First-principles data

1. cubic BeLi₂Si in #216: r2SCAN average volume per atom 12 Å³ per atom
2. C14H14N4Se6 in P-1: SOGGA N(E) within ~0.4 eV of EF 0.133 states/eV per atom
3. cubic indium bismuthide (InBi) in #225: WC average volume per atom 30 Å³ per atom [lab value: InBi (P4/nmm): volume = 29.88 Å³/atom (diffraction)]
4. In2GaP2As in Imm2: HSE06@PBE computed minimum direct band gap 1.007 eV